{"compound": "Sn₂Cu₂Eu", "space_group": "#12", "method": "r²SCAN", "ΔE_f [eV/atom]": -0.41}
{"compound": "Mg2Al2Se3Te2", "space_group": "P-3m1", "method": "PET-OMAD-S+D3(BJ) (machine-learned potential)", "isotropic shear modulus μ (Hill approximation) [GPa]": 21.37, "Hill-averaged Young's modulus [GPa]": 54.58, "elastic modulus C11 [GPa]": 83.47, "elastic modulus C12 [GPa]": 31.50, "elastic modulus C13 [GPa]": 19.60, "elastic modulus C33 [GPa]": 64.30}
{"compound": "WY₆O₁₂", "space_group": "#148", "system": "+3% equibiaxial strain in (112̄0), other strain components zero", "method": "PET-MAD-S 1.6 (machine-learned potential)", "total energy per atom referenced to zero strain [meV per atom]": 24.05, "direction-averaged in-plane stress σ_ip (positive for tension) [GPa]": 8.833}
{"compound": "L21 Fe₂MnSi", "method": "PBEsol+DMFT", "largest long-lived d-shell local moment in the paramagnetic state [μB]": 2.662, "largest instantaneous d-shell magnetic moment [μB]": 3.007}
{"compound": "Si₅Ge₃Sn₂", "space_group": "#160", "system": "P = 2 GPa", "method": "PBEsol", "volume [Å³ per atom]": 22.8}
{"compound": "SnMoTi₂", "space_group": "#40", "method": "r²SCAN", "remark": "doubtful", "λ_ep": 1.040, "average distance an electron travels between collisions at 300 K [nm]": 0.853}
{"compound": "sodium zinc arsenate", "space_group": "#82", "system": "under uniaxial strain of -1% in the [100] direction", "method": "r²SCAN", "volume [Å³ per atom]": 14.2}
{"compound": "BTe", "space_group": "#164", "method": "PET-MAD-S 1.6+D3(BJ) (machine-learned potential)", "remark": "without LO-TO splitting", "maximum zone-center phonon frequency (no LO-TO splitting) [1/cm]": 953}
{"compound": "RhPt2Sn", "space_group": "P4/mmm", "system": "+1.2% uniaxial strain along [110]", "method": "PET-OMat-S (machine-learned potential)", "remark": "without LO-TO splitting", "maximum zone-center phonon frequency (no LO-TO splitting) [1/cm]": 184}
{"compound": "La4Ga2O", "space_group": "I4/mmm", "method": "HSE06", "ΔE_f [eV/atom]": -1.19}
{"compound": "Ba2MgSe2I2", "space_group": "I4/mmm", "method": "PBEsol", "computed band gap [eV]": 1.84}
{"compound": "PbSc₃", "space_group": "#194", "method": "r²SCAN", "remark": "without LO-TO splitting", "maximum zone-center phonon frequency (no LO-TO splitting) [1/cm]": 238}
{"compound": "AlAuZr", "space_group": "#216", "method": "HSE06", "computed minimum vertical band gap [eV]": 0.869}
{"compound": "α-copper gallium oxide", "system": "+1% (101̄0) biaxial strain", "method": "HSE06", "remark": "without LO-TO splitting", "maximum zone-center phonon frequency (no LO-TO splitting) [1/cm]": 710, "experimental value": "unstrained CuGaO2 (rhombohedral delafossite, R-3m): highest zone-centre phonon 729 cm⁻¹ (Raman spectroscopy)"}
{"compound": "copper indium oxide", "space_group": "#12", "method": "PET-OMAD-S (machine-learned potential)", "K_0 [GPa]": 132}
{"compound": "PtRu₂Nb", "space_group": "#123", "method": "HSE06", "density of states N(E) averaged over approximately E_F ± 0.2 eV [states/eV per atom]": 0.474, "average Fermi velocity [10⁵ m/s]": 6.595}
{"compound": "calcium oxide", "space_group": "#136", "method": "PBEsol", "computed minimum vertical band gap [eV]": 3.056, "experimental value": "CaO (NaCl type, Fm-3m): smallest direct gap 6.88 eV (single crystal, 2 K, direct gap at X point)"}
{"compound": "SnSrBa", "space_group": "#216", "method": "TASK", "m_e* [m₀]": 0.83}
{"compound": "cesium zirconium chloride", "space_group": "#164", "system": "under uniaxial strain of +0.5% in the [11̄00] direction", "method": "r²SCAN", "total energy per atom referenced to zero strain [meV per atom]": 0.061, "uniaxial stress (+ tensile, − compressive) [GPa]": 0.121}
{"compound": "CrTiSe₂", "space_group": "#162", "method": "r²SCAN", "remark": "doubtful: it relaxed to a cell whose proportions differ from the given one's by over 8%", "volume [Å³ per atom]": 19.2}
{"compound": "MnCu2SnTe3Se", "space_group": "Cm", "system": "on the lattice of MgCu2SnTe3Se", "method": "PBEsol", "density of states N(E) averaged over approximately E_F ± 0.2 eV [states/eV per atom]": 0.278, "spin polarization around the Fermi energy [%]": 3.80, "maximum site-projected spin moment [μB]": 4.026}
{"compound": "3R-MoSSe", "system": "-1.5% (0001) biaxial strain", "method": "PBEsol on HSE06 bands + SOC", "remark": "doubtful", "directionally averaged electron mobility at 300 K [cm2/V·s]": 199.0, "directionally averaged electron mobility in the plane of the applied strain at T = 300 K [cm2/V·s]": 195.2}
{"compound": "Al₂Cu₂NiPtTi₂", "space_group": "#115", "method": "SCAN", "remark": "doubtful: the average over energy may be far from the value at the Fermi level itself, and can even change the other way", "density of states N(E) averaged over approximately E_F ± 0.2 eV [states/eV per atom]": 0.426}
{"compound": "AlGa₃P₃As", "space_group": "#25", "method": "HSE06", "unit cell dimension a [angstrom]": 3.903, "b lattice parameter [angstrom]": 3.904, "lattice parameter c [angstrom]": 11.04, "calculated density [g/cm^3]": 3.988, "average nearest-neighbor distance [angstrom]": 2.382}